| Crystal | Symmetry | Case | Theory | Remark | Result | expt. |
|---|---|---|---|---|---|---|
| Al<sub>2</sub>Ti | #59 | (001) biaxial strain, ε = +1.5% | r²SCAN | - | volume per atom 16.7 A^3/atom | unstrained Al2Ti (Cmmm): volume 16.09 Å³/atom (diffraction) |
| KIBr | #8 | - | HSE | - | calculated energy gap 1.81 eV | - |
| SrGeV<sub>2</sub>O<sub>8</sub> | #147 | - | GGA-PBEsol | doubtful | hole conductivity effective mass (directional harmonic mean) 2.373 m0 | - |
| NiLuC<sub>2</sub> | #129 | - | r²SCAN | - | electronic DOS in a window of about ±0.2 eV centered on the Fermi energy 0.388 states/eV per atom; Voigt–Reuss–Hill shear modulus 102.8 GPa; Young's modulus E in the Hill approximation 261.6 GPa; elastic stiffness constant C<sub>11</sub> 311.1 GPa; elastic stiffness constant C<sub>12</sub> 152.6 GPa; elastic stiffness constant C<sub>13</sub> 99.45 GPa | - |
| HgRb<sub>2</sub>F<sub>6</sub> | #225 | - | PET-MAD-S 1.6 (machine-learned potential) | without LO-TO splitting | ω<sub>max</sub>(Γ) 463 cm^-1 | - |
| Rh3NiGa2 | P-3m1 | - | BEEF-vdW | - | total magnetic moment per atom 0.24 Bohr magnetons per atom | - |
| Bi<sub>2</sub>HfSb | #36 | - | MACE-MPA-0 (machine-learned potential) | - | bulk modulus K 72 GPa | - |
| COTe | #160 | - | HSE06+D3 | - | calculated energy gap 3.98 eV | - |
| Co3AgAl4 | P4/mmm | at 3 GPa | HSE12s | - | volume per atom 12.2 A^3/atom | - |
| C<sub>14</sub>H<sub>9</sub>I | #62 | P = 1.5 GPa | HSE06+D3(BJ) | - | minimum optical phonon frequency ω<sub>min</sub> at the Γ point (imaginary modes negative) 22.47 cm^-1 | - |
| AlCr<sub>2</sub> | #164 | up-up-down spin configuration | HSE | - | electronic DOS in a window of about ±0.4 eV centered on the Fermi energy 0.389 states/eV per atom; highest spin magnetic moment among all atomic sites 0.000 μ_B | AlCr2 (I4/mmm): ordered moment 0.9 μB (for Cr, neutron diffraction) |
| AuCs<sub>2</sub>As | #63 | - | SevenNet-0 (machine-learned potential) | - | bulk modulus K 12 GPa | - |